Calculated properties

crystal, space group, system, functional, remark, result, measured
L12 AlCu3, -, under 3 GPa pressure, PET-OMAD-S (machine-learned potential), without LO-TO splitting, highest phonon wavenumber at q = 0 (without LO–TO splitting) 305 1/cm, -
CdIn2SiN4, I-42m, at 15 GPa, GW (G0W0 from HSE06), -, calculated E_g (direct) 2.698 eV, -
GaO, Imm2, -1% uniaxial strain parallel to [010], MACE-MPA-0 (machine-learned potential), -, cell volume per atom 15.8 Å³ per atom, -
SrAlGaS4, I222, -, DD-RSH-CAM, -, calculated E_g 5.34 eV, -
AlGeSe, R-3m, lattice fixed to that of AlGeTe, r2SCAN0, -, calculated E_g (direct) 1.862 eV, -
VPbO2, R-3m, -, DFT-r2SCAN, -, average DOS within approximately ±0.2 eV of the Fermi level 0.555 states/eV per atom; mean carrier speed at the Fermi energy 3.004 10⁵ m/s; spin polarisation of the electronic states near the Fermi level 86.11 %; max. atomic spin moment m_s 1.607 μB, -
CoNi, Pm-3m, -, EAM (force field), without LO-TO splitting, highest phonon wavenumber at q = 0 (without LO–TO splitting) 280 1/cm, -
Al5NP3As, Imm2, -, PET-OMAD-S (machine-learned potential), -, cell volume per atom 18.3 Å³ per atom, -
thortveitite-type Sc2Ge2O7, -, -3% (100) biaxial strain, HSE06+BSE, -, E_b (lowest direct exciton) 0.682 eV; optical gap (lowest bright exciton) 5.595 eV; index of refraction n at a wavelength of 589 nm accounting for electron-hole attraction 1.974, unstrained Sc2Ge2O7 (C2/m): refractive index 1.847
hcp Ru, P63/mmc, "+2% uniaxial strain along [1-100], other dimensions held", DFT-PBEsol, without LO-TO splitting, highest phonon wavenumber at q = 0 (without LO–TO splitting) 257 1/cm, -
Al4As3Bi, Amm2, lattice fixed to that of Ga4As3Bi, DFT-PBEsol, without LO-TO splitting, highest phonon wavenumber at q = 0 (without LO–TO splitting) 362 1/cm, -
YVO4, P4/nbm, -, DFT-r2SCAN, -, lowest zone-center optical phonon frequency (negative if imaginary) 144.0 1/cm; lattice thermal conductivity (κ_xx + κ_yy + κ_zz)/3 at 300 K 6.385 W/m-K; phonon thermal conductivity perpendicular to the c-axis at 300 K 6.074 W/m-K; c-axis lattice thermal conductivity at 300 K 7.009 W/m-K; orientation-averaged phonon thermal conductivity at 300 K for isotopically pure material 6.389 W/m-K, "YVO4 (I41/amd): thermal conductivity 12.1 W/(m K) (along c, 295 K, quasi-one-dimensional flash method), thermal conductivity 8.9 W/(m K) (in the basal plane, 295 K, quasi-one-dimensional flash method), thermal conductivity 9.5 W/(m K) (single crystal, along c, undoped, approximate literature average)"